When LaAg2Au2 [Immm] is calculated with HSEsol, the atomic volume is 21.1 A^3/atom.
When Sr2PAt [R-3m] is calculated with PET-MAD-S 1.6+D3(BJ) (machine-learned potential), the atomic volume is 35.9 A^3/atom.
When Ge3Sn3C2 [R3m] is calculated with PBEsol, the atomic volume is 19.7 A^3/atom.
We ran BEEF-vdW on Ti2MoB2 [P4/mbm] and found that its atomic volume is 11.5 A^3/atom.
We ran PET-OMAD-S (machine-learned potential) on KGaS3 [Cmc21] and found that its atomic volume is 24.4 A^3/atom.
Experimentally, unstrained GeO2 (P42/mnm) has a volume of 9.23 Å³/atom (diffraction). When alpha-cristobalite germania (+2.25% uniaxial strain along [100]) is calculated with r2SCAN-L, the atomic volume is 14.6 A^3/atom.
When Ag2ZnSiS4 [I-42m] is calculated with PET-OMAD-S (machine-learned potential), the atomic volume is 20.2 A^3/atom.
We ran PET-MAD-S 1.6 (machine-learned potential) on Cu3Ir [I4/mmm] and found that its atomic volume is 12.3 A^3/atom.
We ran SG4 on Mg2Hg4Se5Te [P3m1] and found that its atomic volume is 29.0 A^3/atom.
When Ga3Te2 [C2/m] is calculated with r²SCAN, the atomic volume is 24.9 A^3/atom.
When Y2TeS [P63/mmc] is calculated with WC, the atomic volume is 23.9 A^3/atom.
We ran PBEsol on YSc5N4 [C2/m] and found that its atomic volume is 14.5 A^3/atom.